First-principles data

With r2SCAN, we obtain for S substituting for O (S_O) in tetragonal Ba2Y2Ge2O (space group I4/mmm) (sublattice concentration 1/5) a lattice constant a of 4.780 Å, a lattice constant c of 17.46 Å, a mean distance from the doped site to its 4 nearest neighbours of 2.576 Å and a change in volume per atom of 3.241 %.
Calculations on Ge substituting for In (Ge_In) (site 1 of 2) in tetragonal MgIn2Se4 (space group I-4) (sublattice concentration 1/10) with r2SCAN yield a lattice constant a of 5.877 Å, a lattice constant c of 11.66 Å, a mean distance from the doped site to its 4 nearest neighbours of 2.546 Å and a change in volume per atom of -0.364 %.
Calculations on orthorhombic Zr3Ga5 (space group Cmcm) with r2SCAN yield a lattice constant a of 8.864 Å, a lattice constant b of 7.099 Å and a lattice constant c of 9.020 Å.
Calculations on tetragonal Ta2MoMn (space group P4/mmm) with r2SCAN yield a lattice constant a of 3.136 Å, a lattice constant c of 6.290 Å, a density of 13.77 g/cm³, a mean distance to the nearest neighbour of 2.702 Å and a shortest distance between two atoms of 2.685 Å.
Calculations on VIr5 (space group Cmmm) with r2SCAN yield a lattice constant a of 3.821 Å, a lattice constant b of 11.43 Å, a lattice constant c of 3.833 Å, a density of 20.07 g/cm³, a mean distance to the nearest neighbour of 2.663 Å and a shortest distance between two atoms of 2.653 Å.
Calculations on Ge substituting for Bi (Ge_Bi) in monoclinic Rb2LaBiSe4 (space group P2/m) (sublattice concentration 1/4) with HSE06 yield a lattice constant a of 7.538 Å, a lattice constant b of 4.355 Å, a lattice constant c of 8.368 Å, a mean distance from the doped site to its 6 nearest neighbours of 2.787 Å and a change in volume per atom of -1.524 %.
Calculations on orthorhombic NbWSSe3 (space group Pmn2_1) with r2SCAN+D3(BJ) yield a lattice constant a of 3.353 Å, a lattice constant b of 5.802 Å, a lattice constant c of 12.72 Å, a density of 7.323 g/cm³, a mean distance to the nearest neighbour of 2.475 Å and a mean spacing of the layers of 6.361 Å.
With r2SCAN, we obtain for Zn substituting for Al (Zn_Al) in trigonal Ca3AuAl3Ge2 (space group P31m) (sublattice concentration 1/9) a lattice constant a of 6.976 Å, a lattice constant c of 4.384 Å, a mean distance from the doped site to its 12 nearest neighbours of 3.051 Å and a change in volume per atom of -0.302 %.
Calculations on monoclinic MnPt2Se6 (space group C2/m) with r2SCAN+rVV10 yield a lattice constant a of 15.68 Å, a lattice constant b of 3.651 Å, a lattice constant c of 7.213 Å, a density of 7.574 g/cm³, a mean distance to the nearest neighbour of 2.495 Å and a β of the conventional cell of 102.6 °.
Calculations on orthorhombic Mn2FeGe3 (space group Cmmm) with r2SCAN yield a lattice constant a of 5.057 Å, a lattice constant b of 8.607 Å and a lattice constant c of 4.094 Å.
With PBEsol, we obtain for A15 Cr3Pt (space group Pm-3n) a lattice constant a of 4.617 Å, a density of 11.85 g/cm³, a mean distance to the nearest neighbour of 2.376 Å and a mean distance from Cr to its 14 nearest neighbours of 2.683 Å. Experimentally, Cr3Pt (Pm-3n) has a = 4.706 Å (diffraction).
Calculations on hexagonal close-packed Ti with PBEsol yield a lattice constant a of 2.900 Å and a lattice constant c of 4.593 Å. When it is measured, a = 2.95, c = 4.686 Å.
With r2SCAN, we obtain for Zr substituting for In in InN (space group F-43m) (3.7% Zr) a lattice constant a of 5.004 Å, a mean distance from the doped site to its 4 nearest neighbours of 2.088 Å and a change in volume per atom of 0.286 %.
Calculations on hexagonal CoPt3 (space group P-6m2) with PBEsol yield a lattice constant a of 2.713 Å and a lattice constant c of 8.899 Å.
With r2SCAN, we obtain for Ir substituting for In (Ir_In) in hexagonal InGaO3 (sublattice concentration 1/8) a lattice constant a of 3.312 Å, a lattice constant c of 11.99 Å, a mean distance from the doped site to its 6 nearest neighbours of 2.082 Å and a change in volume per atom of -0.979 %.
Calculations on monoclinic EuSnF7 (space group P2_1) with PBEsol yield a lattice constant a of 6.047 Å, a lattice constant b of 5.805 Å, a lattice constant c of 8.265 Å, a density of 4.737 g/cm³, a mean distance to the nearest neighbour of 2.026 Å and a β of the conventional cell of 102.7 °.
Calculations on a sheet of LiO2Cl with HSE06 yield a lattice constant a of 4.668 Å and a height between the outermost atoms of 3.772 Å.
Calculations on Zn substituting for Cu (Zn_Cu) (next to 3 In and 6 Y) in trigonal YCuIn (space group P31m) (sublattice concentration 1/9) with r2SCAN (remark: doubtful: the k-mesh, or the interpolation on it, may be too coarse) yield a lattice constant a of 7.389 Å and a lattice constant c of 4.010 Å.
With r2SCAN, we obtain for Al substituting for Zn (site 4 of 4) in Cd2Zn4SSe5 (space group Cm) (1 in 12) a lattice constant a of 13.55 Å, a lattice constant b of 4.090 Å, a lattice constant c of 11.69 Å, a mean distance from the doped site to its 4 nearest neighbours of 2.424 Å and a change in volume per atom of 1.323 %.
With r2SCAN, we obtain for monoclinic Mg3Cd3S2Se4 (space group Cm) a lattice constant a of 15.52 Å, a lattice constant b of 4.225 Å and a lattice constant c of 9.994 Å.
With r2SCAN+rVV10, we obtain for In substituting for Mo (In_Mo) in hexagonal TiMoS2Te2 (space group P-6m2) (sublattice concentration 1/4) a lattice constant a of 3.498 Å, a lattice constant c of 13.07 Å, a mean distance from the doped site to its 6 nearest neighbours of 2.642 Å and a change in volume per atom of 4.424 %.
Calculations on Pd3Cu3In2 (space group Pmmm) with r2SCAN yield a lattice constant a of 3.969 Å, a lattice constant b of 3.977 Å and a lattice constant c of 7.562 Å.
With r2SCAN, we obtain for HfMn8Al3 (space group P3m1) (remark: doubtful) a lattice constant a of 4.963 Å and a lattice constant c of 7.841 Å.
With r2SCAN, we obtain for Hg substituting for Cd (site 2 of 3) in Cd3Zn2S3Te2 (space group Cm) (1 in 9) a lattice constant a of 13.98 Å, a lattice constant b of 4.208 Å, a lattice constant c of 10.31 Å, a mean distance from the doped site to its 4 nearest neighbours of 2.649 Å and a change in volume per atom of 0.130 %.